Simulation summary

| compound | symmetry | case | experiment | functional | remark | volume [Å³ per atom] |
|---|---|---|---|---|---|---|
| Ag6BiSbO8 | R3, No. 146 | - | - | DFT-PBEsol | - | 14 |
| TaRh | R-3m | - | - | PET-MAD-S 1.6 (machine-learned potential) | - | 16 |
| ordered Ga0.5Al0.5N | Cm, No. 8 | - | - | DFT-r2SCAN | - | 11 |
| Rh2Cu7 | P-31m, No. 162 | - | - | r²SCAN+rVV10 | - | 12 |
| Re5Ag3 | Cmm2, No. 35 | - | - | DFT-r2SCAN | - | 16 |
| Fe5Ni7 | Cmmm, No. 65 | - | - | DFT-r2SCAN | - | 11 |
| Co5GaC2 | Immm, No. 71 | +1% biaxial strain in the (001) plane | - | DFT-r2SCAN | doubtful: it relaxed to a cell whose proportions differ from the given one's by over 8% | 10 |
| SrZrN2 | I-42d, No. 122 | at 6 GPa | - | r²SCAN-L | - | 17 |
| Hf4MoGe3 | I4/mcm, No. 140 | - | - | DFT-PBEsol | - | 18 |
| Ba2Lu2S5 | Ima2, No. 46 | - | - | SevenNet-0 (machine-learned potential) | - | 30 |
| MgHg2Zn3Te6 | Pmm2, No. 25 | at 1 GPa | - | DFT-HSE06 | - | 31 |
| triclinic magnesium pyrovanadate | - | +1.5% biaxial strain in the (001) plane | unstrained Mg2V2O7 (P-1): volume 12.13 Å³/atom (diffraction) | PET-OMAD-S (machine-learned potential) | - | 12 |